## intermetallic CoSn4 (space group Ccce)
MACE-MPA-0 (machine-learned potential) results
formation energy: -0.1 eV/atom

## intermetallic Ta5Fe(101) surface (space group P4/mmm), 6.0 Å slab
HSE06 results
density of states within about 0.2 eV of the Fermi level: 0.687 states/eV per atom
spin polarisation near the Fermi level: -7.89 %
largest spin moment on one atom: 2.868 μB

## intermetallic TaNb3Mo (space group P-1), Ta-site vanadium, substituted fraction x = 1/6
BEEF-vdW results
remark: doubtful: it includes the strain energy of another functional's geometry
substitution energy: 0.3 eV

## intermetallic ZrTaCo4 (space group F-43m), neutral antisite Ta on the Zr sublattice (TaZr), 24-atom supercell, referenced to the pure elements
r2SCAN results
formation energy: 0.0 eV

## sodium iridium sulfide NaIrS2 (space group P-3m1), (10-10) surface plane, 12.6 Å slab
HSE06 results
surface energy: 0.9 J/m2

## intermetallic TiCu5 (space group F-43m), Ti-site Mn (MnTi), substituted fraction x = 1/4
r2SCAN results
density of states within about 0.4 eV of the Fermi level: 0.545 states/eV per atom
spin polarisation near the Fermi level: -0.75 %
largest spin moment on one atom: 4.165 μB

## intermetallic Au5Cu, (100)-oriented film, ≈10 Å thick, Au → Zn substitution at the outermost Au sites
r2SCAN results
computed band gap: 0.0 eV

## Y2Ag2Te3S (space group Cm)
r2SCAN results
volume: 28 Å³/atom

## indium antimonide In3Sb2 (space group P-3m1), (10-10) surface plane, 8.5 Å slab
HSE06 results
density of states within about 0.2 eV of the Fermi level: 0.326 states/eV per atom

## In7N2P3As2 (space group Cm)
PBEsol results
formation energy: 0.0 eV/atom

## vanadium cobalt germanide VCo6Ge6 (space group P6/mmm), (10-11) surface plane, 3.7 Å slab
PBEsol results
work function: 4.6 eV

## chalcopyrite silver aluminium sulfide, Ag-site Y (YAg), substituted fraction x = 1/10
r2SCAN results
remark: doubtful: the moment doesn't fit the electron count, so bands are partly filled on this k-mesh
computed widest gap near the Fermi level: 2.374 eV
computed gap between filled and empty levels: 0.000 eV
measured: undoped AgAlS2 (I-42d): band gap 3.13 eV (single crystal, room-temperature gap)